DFT results

[PBEsol] CuTaO3 (space group R-3c): bulk modulus = 237 GPa
[HSE12] ZnCd2Al3Bi3S3 (space group Cm): calculated band gap = 0.32 eV
[optB86b-vdW] NiNO₂F₆ (space group Cmmm, orthorhombic), under 1.5 GPa: net moment = 0.10 μB per atom
[PBEsol] A15 V₃Ge, uniaxially strained by -1% along [001]: volume = 13.0 Å³ per atom [observed: unstrained V3Ge (Pm-3n): volume = 13.65 Å³/atom (diffraction)]
[r²SCAN+D3(BJ)] TiZr₃P₂S₄ (space group Pm, monoclinic): lowest optical phonon at the zone centre (negative if imaginary) = 102.1 cm⁻¹
[PET-OMat-S+D3(BJ) (machine-learned potential)] Sn2PtS4Se2 (space group C2/m), -0.5% biaxial strain in the (100) plane (remark: without LO-TO splitting): top optical phonon = 328 cm⁻¹
[LDA] Al2B4N3P3 (space group C222): volume = 9.9 Å³ per atom
[vdW-DF-cx] IrMo₂Si₃ (space group P4/mmm, tetragonal), +2% (110) biaxial strain: density of states within about 0.2 eV of the Fermi level = 0.666 states/eV per atom, energy relative to the unstrained cell = 10.25 meV/atom, mean in-plane stress, positive in tension = 5.476 GPa
[PBEsol] Hg₃STeSe (space group P2₁, monoclinic): bulk modulus = 50 GPa
[HSE06] 15R-silicon carbide: lowest optical phonon at the zone centre (negative if imaginary) = 169.7 cm⁻¹
[PBEsol] SnGeSi4 (space group I-4m2), +2.4% shear strain between [110] and [001]: energy relative to the unstrained cell = 2.444 meV/atom, shear stress = 1.447 GPa
[LDA] PbMn₃ (space group Fm3̄m, cubic), using the Mn₃Ge cell parameters (remark: doubtful): density of states within about 0.2 eV of the Fermi level = 0.822 states/eV per atom, mean Fermi velocity = 1.864 10⁵ m/s, spin polarisation near the Fermi level = 79.24 %, largest spin moment on one atom = 2.605 μB
[PET-OMat-S (machine-learned potential)] CaMgAu2 (space group P4/mmm) (remark: without LO-TO splitting): top optical phonon = 223 cm⁻¹
[r²SCAN] ThCdK₂S₄ (space group P2/m, monoclinic): static permittivity = 13.8
[PET-OMat-S (machine-learned potential)] lithium hydrogen selenide (LiHSe) (space group Cc, monoclinic) (remark: without LO-TO splitting): top optical phonon = 2297 cm⁻¹
[r²SCAN] Zn₃BeSe₄ (space group R3m, rhombohedral): energy of formation = -0.84 eV per atom
[PET-OMAD-S (machine-learned potential)] HgZn₂CdSe₃Te (space group Cm, monoclinic): energy of formation = -0.44 eV per atom
[PET-OMat-S (machine-learned potential)] Na2LaBiTeS3 (space group Pm): volume = 27.4 Å³ per atom
[PBEsol] Hg₄Zn₂Se₅Te (space group P3m1, trigonal), ε_biax = +3% in the (101̄0) plane, all other strains zero (remark: without LO-TO splitting): top optical phonon = 196 cm⁻¹
[r²SCAN] Cu₃AsSe₄ (space group P4̄3m, cubic): lowest optical phonon at the zone centre (negative if imaginary) = 62.93 cm⁻¹
[r²SCAN+SOC] InTi₂ (space group Cmcm, orthorhombic): energy of formation = -0.21 eV per atom
[PBEsol] RhPdAg4 (space group Pmmm): energy of formation = 0.11 eV per atom
[PBEsol] Al₂In₃PSb₄ (space group R3m, rhombohedral): shear modulus (Hill average) = 24.10 GPa, Young's modulus (Hill average) = 62.32 GPa, elastic constant C11 = 85.88 GPa, elastic constant C12 = 35.28 GPa, elastic constant C13 = 28.40 GPa, elastic constant C33 = 95.26 GPa
[PBEsol] Cs2HgSnS4 (space group C2): shear modulus (Hill average) = 8.54 GPa, Young's modulus (Hill average) = 22.84 GPa, Poisson's ratio (Hill average) = 0.338, longitudinal speed of sound in a polycrystal = 2.723 km/s, transverse speed of sound in a polycrystal = 1.347 km/s
[HSE06] PdRuSc₂ (space group P4/mmm, tetragonal): elastic constant C33 = 249.4 GPa, elastic constant C44 = 55.82 GPa, Poisson's ratio (Hill average) = 0.279, longitudinal speed of sound in a polycrystal = 5.629 km/s, transverse speed of sound in a polycrystal = 3.118 km/s, elastic Debye temperature = 402.2 K
[r²SCAN] Ga2SiO5 (space group Pnnm) (remark: doubtful): hole mass (harmonic mean over directions) = 4.598 m_e
[HSE06] AuCs₂Br (space group R3̄m, rhombohedral), using the Cs₂AuCl cell parameters: mean distance to the nearest neighbour = 3.612 Å, mean distance from the Br site to its 6 nearest neighbours = 3.603 Å
[r²SCAN+rVV10] NaGeP (space group R3m, rhombohedral): mean electron mass = 0.28 electron masses
[rSCAN] LaH₂I (space group R3̄m, rhombohedral), [112̄0], [11̄00] shear strain component = +1.5%: calculated band gap = 2.55 eV
[PBEsol] Sn₂Ba₃O₇ (space group Cmmm, orthorhombic) (remark: without LO-TO splitting): top optical phonon = 680 cm⁻¹
[HSE06] diniobium carbide (Nb₂C) (space group P3̄m1, trigonal), +1.6% (101̄0) biaxial strain: volume = 14.2 Å³ per atom
[HSE12s] α′-gallium(III) sulfide (space group Cc, monoclinic): calculated band gap = 3.04 eV [observed: band gap = 2.8 eV]